yttrium scandium indium nitride (YScInN3) (space group No. 107), C atom occupying a N lattice site (next to 4 In, 1 Sc and 1 Y), 1 out of 15
functional: SevenNet-0 (machine-learned potential)
substitutional energy: 1.7 eV

ScSbO4 (space group No. 82), F atom occupying an O lattice site, doped with 6.25% fluorine
functional: PBE0
remark: doubtful
computed largest eigenvalue gap in the neighborhood of the Fermi level: 2.801 eV

magnesium scandium gallium oxide (MgScGaO4) (space group No. 160), (11-20) face, 6.6-Å-thick slab
functional: PBEsol
γ_surf: 1.2 J m⁻²

Sn2CGe (space group R3m)
functional: LDA
mean density of states in a window of roughly ±0.2 eV centred on EF: 0.145 states/eV per atom
arithmetic mean of the Voigt and Reuss shear moduli: 42.13 GPa
VRH Young's modulus: 107.2 GPa
elastic stiffness coefficient c11: 128.0 GPa
elastic stiffness coefficient c12: 49.97 GPa
elastic stiffness coefficient c13: 43.41 GPa

WSSe (space group P-3m1), sheet, 3 layers
functional: RPBE
computed lowest direct bandgap: 1.735 eV
observed: WSSe (alloy, P63/mmc): optical gap = 1.77 eV (1 layer, micro-photoluminescence peak)

rock-salt MgS (space group Fm-3m), (110) surface, 5.5 Å film
functional: HSE06@PBE
computed lowest direct bandgap: 1.774 eV

GaN (space group R-3m)
functional: PBEsol
a: 3.147 Å
unit-cell parameter c: 16.60 Å

SnVS3Se (space group No. 11), two-dimensional structure, 2-layer stack
functional: PBE
work function Φ: 5.7 eV

cobalt boride (CoB), (010) surface slab, approx. thickness 11 Å, C instead of the outermost B
functional: PBE
computed VBM–CBM gap: 0.0 eV

wurtzite MgSe (space group P63mc), (11-20) surface, 10.6 Å film
functional: PET-OMat-S+D3(BJ) (machine-learned potential)
γ_surf: 0.6 J m⁻²

sodium bismuth oxide (NaBiO2) (space group No. 15), (0 0 1) face, 7.2-Å-thick slab
functional: PBE
γ_surf: 0.3 J m⁻²

KH2OBrCl2 (space group No. 7)
functional: MACE-MPA-0 (machine-learned potential)
remark: doubtful
atomic volume: 27 Å3/atom